We ran DFT-r2SCAN on Ga2Sm [P6/mmm] and found that its V/N is 21.8 Å3/atom. In the lab, it shows a volume of 21.66 Å³/atom (diffraction).
We ran DFT-r2SCAN on ZnRbP3O9 [R3] and found that its V/N is 15.5 Å3/atom.
When Tc2Ti2Sr3O11 [Cmm2] is calculated with r2SCAN+U, the V/N is 12.1 Å3/atom.
We ran r2SCAN+rVV10 on BiTlK2F6 [P2_1] and found that its V/N is 19.0 Å3/atom.
We ran DFT-HSE06 on sodium bismuth titanate [R3] and found that its V/N is 11.7 Å3/atom.
We ran DFT-PBE on Na3NiH5 [P4/nmm] and found that its V/N is 11.3 Å3/atom.
When PrCsTe2 [R-3m] is calculated with DFT-PBE, the V/N is 51.4 Å3/atom.
When Mn2SrSb2 [P-3m1] is calculated with DFT-PBE, the V/N is 27.5 Å3/atom.
We ran DFT-r2SCAN on SnNiAg2S4 [I-42m] and found that its V/N is 22.2 Å3/atom.
When rhenium tetrafluoride [P-1] is calculated with DFT-r2SCAN, the V/N is 14.8 Å3/atom.
We ran DFT-r2SCAN on Mo2NiO6 [P4_2/mnm] and found that its V/N is 10.6 Å3/atom.
We ran DFT-r2SCAN on orthorhombic nickel germanide and found that its V/N is 13.3 Å3/atom. In experiments on it, the volume is 13.40 Å³/atom (diffraction).
We ran DFT-r2SCAN on PtKSb [P2_13] and found that its V/N is 29.8 Å3/atom.
We ran DFT-PBE on cobalt diphosphide [Pnnm] (non-spin-polarized) and found that its V/N is 13.1 Å3/atom.
We ran DFT-r2SCAN on RbLaOsO4 [P4/nmm] and found that its V/N is 15.4 Å3/atom.
When GaTaRh2 [Fm-3m] is calculated with DFT-r2SCAN, the V/N is 14.9 Å3/atom.
When MnNaP [P4/nmm] is calculated with DFT-PBE, the V/N is 18.0 Å3/atom.
We ran DFT-r2SCAN on U2Pt2Sn [P42/mnm] and found that its V/N is 22.6 Å3/atom.
When LiMnTe2O6 [P2_1/c] is calculated with DFT-PBE, the V/N is 12.8 Å3/atom.
We ran DFT-r2SCAN on IrZrHf [Pnma] and found that its V/N is 20.2 Å3/atom.
We ran DFT-r2SCAN on Be3CoV2 [R-3m] and found that its V/N is 10.1 Å3/atom.
We ran DFT-PBE on BiNa2K [Fm-3m] and found that its V/N is 31.6 Å3/atom.
We ran r2SCAN+U on MnCoAc2O6 [P6_3mc] and found that its V/N is 12.5 Å3/atom.
We ran DFT-r2SCAN on GaLuSr2O5 [Ima2] and found that its V/N is 15.0 Å3/atom.
When InK3P2 [Ibam] is calculated with DFT-HSE06, the V/N is 31.8 Å3/atom.
We ran DFT-HSE06 on chalcopyrite AlGaAs2 and found that its V/N is 22.9 Å3/atom.
We ran DFT-r2SCAN on Ni2Ta5Ge3 [C2/m] and found that its V/N is 15.5 Å3/atom.
When NiCa2H5 [Pmn2_1] is calculated with DFT-r2SCAN, the V/N is 10.8 Å3/atom.
When vacancy-ordered double perovskite cesium hafnium iodide is calculated with HSEsol, the V/N is 43.2 Å3/atom. Experiment gives Cs2HfI6 (Fm-3m) a volume of 43.46 Å³/atom (diffraction).
When Bi2Ni3S2 [R-3m] is calculated with DFT-r2SCAN, the V/N is 18.0 Å3/atom. Measurements on Bi2Ni3S2 (C2/m) find a volume of 18.28 Å³/atom (diffraction).
When RhBaN [P6_3/mmc] (non-spin-polarized) is calculated with r2SCAN+rVV10, the V/N is 25.5 Å3/atom.
When mu-Fe6Ta7 is calculated with DFT-PBE, the V/N is 14.7 Å3/atom.